TaAsO4 in P-1
functional: r2SCAN
⟨ħω_LO⟩: 76 meV

willemite (zinc orthosilicate), at a temperature of 600 K
functional: r2SCAN
100 × F_cubic/F_harmonic at classical thermal displacements: 22
four-phonon share of heat-carrying phonon scattering in per cent: 19
percentage contribution of tunneling to thermal conductivity: 21

iridium germanide IrGe4 in P3_121, trigonal, at a temperature of 300 K
functional: r2SCAN
remark: metallic, and in good metals electrons carry most of the heat; the lattice part leaves out scattering by electrons, so may be too high
κ_lat (a axis): 4.3 W/mK
lattice thermal conductivity along [010]: 4.3 W/mK
κL along c: 4.9 W/mK

La6As2P3Se in C2/m, monoclinic
functional: r2SCAN
EPC constant λ: 0.17
Σλ_ν/λ for the three lowest phonon branches (ν = 1–3): 4 %
SC transition temperature (Tc): 0.00 K
Tc (anisotropic): 0.00 K
phonon-enhanced Sommerfeld coefficient: 7.0 mJ/(K² mol of formula units)
spin-summed Fermi-level DOS: 0.21 per eV per atom

francium bromide FrBr2 in I4/mmm, tetragonal
functional: r²SCAN+rVV10
vibrational contribution to the free energy at 50 K: 9 meV per atom
vibrational contribution to the free energy at 100 K: -3 meV per atom
vibrational contribution to the free energy at 200 K: -45 meV per atom
vibrational contribution to the free energy at 298 K: -99 meV per atom
vibrational contribution to the free energy at 600 K: -308 meV per atom
vibrational contribution to the free energy at 1000 K: -645 meV per atom

Na2MgGeO4 in Pc, monoclinic, holes
functional: HSE06+SOC
remark: The holes are so heavy that they may hop rather than move in bands, which the calculation assumes
maximum PF/τ at 300 K: 12 ×10¹⁰ W/(m K² s)
maximum PF/τ at 600 K: 14 ×10¹⁰ W/(m K² s)
maximum PF/τ at 900 K: 13 ×10¹⁰ W/(m K² s)

cadmium beryllium sulfide CdBeS2 in P-4m2, tetragonal, holes
functional: r²SCAN+SOC
Seebeck coefficient at 900 K and a carrier concentration of 1e+18 cm⁻³: 714 μV/K
Seebeck coefficient at 900 K and a carrier concentration of 1e+19 cm⁻³: 516 μV/K
Seebeck coefficient at 900 K and a carrier concentration of 1e+20 cm⁻³: 321 μV/K
Seebeck coefficient at 900 K and a carrier concentration of 1e+21 cm⁻³: 153 μV/K

lanthanum aluminum vanadium selenide La3AlVSe7 in P6_3, hexagonal, at a temperature of 300 K
functional: r²SCAN+rVV10
κ_lat (a axis): 1.1 W/mK
lattice thermal conductivity along [010]: 1.1 W/mK
κL along c: 1.9 W/mK

Na2GeO3 in Cmc21
functional: r2SCAN
elastic stiffness C44: 46.7 GPa
elastic stiffness C55: 35.5 GPa
elastic stiffness C66: 17.6 GPa

8H-carborundum, electrons
functional: HSE06+SOC
Seebeck coefficient at 600 K and a carrier concentration of 1e+18 cm⁻³: -577 μV/K
Seebeck coefficient at 600 K and a carrier concentration of 1e+19 cm⁻³: -380 μV/K
Seebeck coefficient at 600 K and a carrier concentration of 1e+20 cm⁻³: -196 μV/K
Seebeck coefficient at 600 K and a carrier concentration of 1e+21 cm⁻³: -58 μV/K

Hg2SnSiP4 in I-4
functional: r2SCAN
remark: signs depend on the cell's orientation
ionic part of the EO coefficient r63: -0.98 pm/V
ionic part of the EO coefficient r41: -0.38 pm/V
ionic part of the EO coefficient r51: -0.02 pm/V
ionic part of the EO coefficient r13: -0.27 pm/V

stannite-type AZTS, electrons
functional: r²SCAN+SOC
remark: The undoped crystal's own electrons and holes change the coefficient by 10 μV/K or more up to 10¹⁸ per cm³ at 900 K, and the second set's often at heavier doping and lower temperature too. Those values hang on the gap, and on giving electrons and holes the same relaxation time. r2SCAN usually makes a gap too narrow. HSE06 gives these bands a gap of 1.34 eV
Seebeck coefficient at 300 K and a carrier concentration of 1e+18 cm⁻³: -257 μV/K
Seebeck coefficient at 300 K and a carrier concentration of 1e+19 cm⁻³: -98 μV/K
Seebeck coefficient at 300 K and a carrier concentration of 1e+20 cm⁻³: -29 μV/K

zinc manganese tungsten oxide ZnMnWO6 in P4_2nm, tetragonal, at a temperature of 600 K
functional: r²SCAN+U
κ_lat (a axis): 4.0 W/mK
lattice thermal conductivity along [010]: 4.0 W/mK
κL along c: 3.2 W/mK

ordered Ga1.5Al0.5O3 in P-1, triclinic, at a temperature of 300 K
functional: r2SCAN
κ_lat (a axis): 17 W/mK
lattice thermal conductivity along [010]: 14 W/mK
κL along c: 17 W/mK

TbCuB5O10 in Ibam, orthorhombic, at a temperature of 600 K
functional: r2SCAN
frequency ω at which the normalized cumulative κL of 100 nm grains reaches 50%: 126 cm⁻¹
frequency ω at which the normalized cumulative κL of 100 nm grains reaches 90%: 734 cm⁻¹

wurtzite-stannite Cu2CdSiS4
functional: r2SCAN
ε∞: 6.74
ionic dielectric constant: 2.48
RI: 2.60
Δn: 0.069
reflectance R (hν < Eg): 0.197
electronic contribution to the polarizability: 24.0 Å³ per formula unit

intermetallic Sc2Ni2Sn in P4/mbm, tetragonal
functional: r2SCAN
(1/ρ)(dρ/dT) at 300 K: 0.36 % per K
77 K resistivity: 4.3 uOhm cm
electrical resistivity ρ at 300 K of a 8 nm wire oriented along the most favourable of the three axes: 18 uOhm cm
electronic mean free path λ at T = 300 K weighted by contribution to the current: 4.9 nm
Drude lifetime τD at T = 300 K: 9.6 fs
Wiedemann–Franz estimate of κe at T = 300 K: 27 W/mK

K2Zn(SeO3)2 in R-3m, rhombohedral
functional: r2SCAN
rms displacement of K along c at 298 K: 0.113 angstrom
√⟨u_⊥c²⟩ of K at 298 K: 0.147 angstrom
rms displacement of Zn along c at 298 K: 0.107 angstrom
√⟨u_⊥c²⟩ of Zn at 298 K: 0.092 angstrom
rms displacement of Se along c at 298 K: 0.094 angstrom
√⟨u_⊥c²⟩ of Se at 298 K: 0.087 angstrom

bismuth copper oxide BiCuO3 in P2_1/c, monoclinic
functional: r2SCAN
average vibrational frequency of the bismuth atoms: 102 cm⁻¹
average vibrational frequency of the copper atoms: 277 cm⁻¹
average vibrational frequency of the oxygen atoms: 414 cm⁻¹

cobalt indium tin oxide CoIn2SnO6 in R3, rhombohedral
functional: r²SCAN+U
average vibrational frequency of the cobalt atoms: 197 cm⁻¹
average vibrational frequency of the indium atoms: 173 cm⁻¹
average vibrational frequency of the tin atoms: 211 cm⁻¹
average vibrational frequency of the oxygen atoms: 436 cm⁻¹

KLi2(OH)3 in P2_1/m, monoclinic
functional: r²SCAN+rVV10
one-dimensional r.m.s. amplitude of vibration of potassium atoms at 0 K: 0.064 angstrom
one-dimensional r.m.s. amplitude of vibration of lithium atoms at 0 K: 0.080 angstrom
one-dimensional r.m.s. amplitude of vibration of oxygen atoms at 0 K: 0.070 angstrom
one-dimensional r.m.s. amplitude of vibration of hydrogen atoms at 0 K: 0.135 angstrom

rhodochrosite (MnCO3) in R-3c
functional: r²SCAN+U
remark: without LO-TO splitting
maximum zone-center phonon frequency (no LO-TO splitting): 1425 cm⁻¹
experimental value: highest zone-centre phonon 1419 cm⁻¹ (rhodochrosite (calcite type), 300 K, Raman spectroscopy)

CsUO2(NO3)3 in R-3c
functional: r2SCAN
remark: without LO-TO splitting
maximum zone-center phonon frequency (no LO-TO splitting): 1571 cm⁻¹

barium tantalum nitride BaTa2N4 in Cc, monoclinic
functional: r2SCAN
wavenumber of the highest-lying longitudinal polar phonon: 972 cm⁻¹